Calculated properties

r2SCAN+rVV10 run on rhombohedral RbLi2YCl6(11-20) surface [R-3, no. 148], film 9.7 angstroms in thickness finished: calculated direct band gap = 4.946 eV
hybrid DFT (HSE06) run on monoclinic Cu2ZnSiS3Se(010) surface [Cm, no. 8], film 7.4 angstroms in thickness finished: calculated direct band gap = 2.849 eV
hybrid DFT (HSE06) run on trigonal PbClI [P3m1, no. 156], isolated sheet, thickness 1 layer finished: calculated direct band gap = 4.016 eV
HISS run on orthorhombic gallium(II) oxide(010) surface [Immm, no. 71], film 4.0 angstroms in thickness finished: calculated direct band gap = 4.324 eV
hybrid DFT (HSE06) run on rhombohedral MgLa2SnO6 [R-3, no. 148] finished: calculated direct band gap = 6.180 eV
BEEF-vdW run on monoclinic CdHgZnS3(100) surface [P21, no. 4], film 18.1 angstroms in thickness finished: calculated direct band gap = 1.294 eV
DFT (r2SCAN) run on orthorhombic Pb2SSe [Fmmm, no. 69] finished: calculated direct band gap = 0.666 eV; vs lab value: PbS0.5Se0.5 (alloy, Fm-3m): band gap 0.33 eV (300 K)
HISS run on tetragonal Mg3Hg2Se5(100) surface [I-4m2, no. 119], film 8.5 angstroms in thickness finished: calculated direct band gap = 2.260 eV
HSE12s run on monoclinic W2SeTe3 [P21/m, no. 11] finished: calculated direct band gap = 1.206 eV
HSE06+D3 run on orthorhombic silicon(II) sulfide [Cmc21, no. 36], isolated sheet, 4-layer slab finished: calculated direct band gap = 0.897 eV
BEEF-vdW run on monoclinic Cd2P3I [C2/c, no. 15] finished: calculated direct band gap = 1.630 eV; vs lab value: Cd2P3I (Cc): band gap 1.83 eV
HISS run on trigonal CsScCdBr6 [P312, no. 149] finished: calculated direct band gap = 4.922 eV